antiperovskite Ba3SnO (space group Pm-3m, cubic); r2SCAN; frequency of the lowest Γ-point optical mode (negative values denote imaginary frequencies): 44.13 cm^-1
In2Ga3Al2P7 (space group R3m); HSE06; computed lowest direct band-gap energy E_dir: 1.985 eV
ZrTeFI (space group P1, triclinic); r2SCAN+D3(BJ); computed bandgap: 0.99 eV
TaCo2 (space group Fd-3m, cubic), (001) plane strained biaxially by +0.75%; r2SCAN (remark: doubtful); V/N: 12.9 Å^3/atom; vs expt.: unstrained TaCo2 (Fd-3m): volume = 12.59 Å³/atom (diffraction)
Ga4Al3Sb4As3 (space group Imm2, orthorhombic); LDA; formation energy per atom: -0.22 eV per atom
Fe2Mn (space group Cmcm, orthorhombic); r2SCAN; average DOS within approximately ±0.2 eV of the Fermi level: 1.558 states/eV per atom; isotropic shear modulus μ (Hill approximation): 164.9 GPa; isotropic Young's modulus in the Voigt–Reuss–Hill (VRH) scheme: 421.6 GPa; Poisson's ratio (Voigt–Reuss–Hill average): 0.278; longitudinal wave velocity of the polycrystalline aggregate: 7.660 km s⁻¹; transverse wave speed c_T in a polycrystalline solid: 4.246 km s⁻¹
CuFeBr2I2 (space group P1), +2% biaxial strain in the (001) plane; r2SCAN+rVV10; maximum local spin moment: 3.718 μ_B; elastic strain energy: 1.104 meV per atom; average in-plane normal stress (+ tensile, − compressive): 0.271 GPa
VW3Se8 (space group Pmm2, orthorhombic), (010) plane strained biaxially by -1.5%; r2SCAN+D3(BJ); V/N: 19.9 Å^3/atom
Al3Y3AgCuZn (space group P-6, hexagonal), constrained to the Mg3Y3AgCuZn lattice; optB88-vdW; computed bandgap: 0.00 eV
β-cristobalite SiO2 (space group I-42d), +1.2% biaxial strain in the (100) plane; LDA; electron effective mass m*: 0.67 mₑ; vs expt.: SiO2 (amorphous): electron mass = 0.5 m_e (film, tunnelling effective mass, thermally grown thin oxide, Fowler-Nordheim tunnelling)
lanthanum yttrium oxide (LaYO3) (space group P-6m2, hexagonal); RS-DDH; computed bandgap: 4.10 eV
RuCo2NiGe2 (space group P3m1, trigonal), constrained to the RuCo2NiSi2 lattice; r2SCAN; average DOS within approximately ±0.2 eV of the Fermi level: 0.678 states/eV per atom; spin polarization P close to the Fermi level: -27.32 %; maximum local spin moment: 0.965 μ_B
B1 yttrium mononitride, shear strain of +1.12% between the [001] and [110] directions; DSH; computed lowest direct band-gap energy E_dir: 1.602 eV; vs expt.: unstrained YN (Fm-3m): smallest direct gap = 1.45 eV (powder, optical absorption edge)
Sc4PtNi2Ga (space group R-3m, rhombohedral); MACE-MPA-0 (machine-learned potential); bulk modulus B_0: 102 GPa
Mg4RuAu3 (space group P4/mmm); LDA; computed bandgap: 0.00 eV
Zn3Hg2S4Te (space group Imm2, orthorhombic), (001) plane strained biaxially by +0.8%; r2SCAN; elastic strain energy: 0.582 meV per atom; average in-plane normal stress (+ tensile, − compressive): 0.516 GPa
Zr4TiC2Se (space group P-6m2, hexagonal); r2SCAN; c33: 240.1 GPa; c44: 88.35 GPa; Poisson's ratio (Voigt–Reuss–Hill average): 0.222; longitudinal wave velocity of the polycrystalline aggregate: 6.403 km s⁻¹; transverse wave speed c_T in a polycrystalline solid: 3.830 km s⁻¹; Debye temperature Θ_D from the average sound velocity: 490.1 K
K6H2ClF3 (space group Cm, monoclinic); r2SCAN; electron effective mass m*: 0.55 mₑ
AgAuNiBi (space group P3m1, trigonal); PBEsol; density: 12.73 g/cm^3; mean nearest-neighbour distance: 2.665 Å; length of lattice vector a: 3.213 Å; c lattice constant: 8.354 Å; average nearest-neighbor distance at the 3-coordinate Bi site: 2.631 Å
BaSr3Cd4Bi4S2 (space group Amm2, orthorhombic), pressure: 6 GPa; PBEsol (remark: doubtful); average DOS within approximately ±0.4 eV of the Fermi level: 0.279 states/eV per atom
Ba2Pd6GaAs (space group R-3m), -1% uniaxial strain along [0001]; MACE-MPA-0 (machine-learned potential); V/N: 22.6 Å^3/atom
Pd2Au2Sn (space group P3m1, trigonal); MACE-MPA-0 (machine-learned potential); V/N: 19.7 Å^3/atom
Hf5CrN6 (space group C2/m); optB86b-vdW (remark: not the ground state); magnetization M: 0.00 μB/atom
VW7 (space group P4/mmm); PBEsol (remark: without LO-TO splitting); highest phonon wavenumber at q = 0 (without LO–TO splitting): 283 cm^-1
In4Ga3N6Sb (space group R3m, rhombohedral); SevenNet-l3i5 (machine-learned potential); formation energy per atom: 0.02 eV per atom
Fe3Al (space group Fm-3m), -1.2% uniaxial strain along [111]; PBEsol; V/N: 11.3 Å^3/atom
CaAuAs (space group P4/nmm, tetragonal); PET-OMAD-S (machine-learned potential); formation energy per atom: -0.73 eV per atom
ZrNbGa (space group I4/mmm, tetragonal), ε = +3% along [110], all other strain components zero; PET-OMAD-S (machine-learned potential); elastic strain energy: 11.21 meV per atom; uniaxial tensile stress (negative in compression): 6.268 GPa
AsCl5 (space group P63/mmc), on the lattice of SbCl5; LDA; electron effective mass m*: 0.43 mₑ
In5Ga3As8 (space group Pmm2, orthorhombic), Pmm2 atomic arrangement with 54% mixed pairs; HSE06; computed bandgap: 0.55 eV
V2Cu3Pd3 (space group Fmmm, orthorhombic); r2SCAN; formation energy per atom: -0.07 eV per atom
Sr5N2Se2 (space group C2/m, monoclinic), (001) plane strained biaxially by +3%; r2SCAN; computed bandgap: 1.03 eV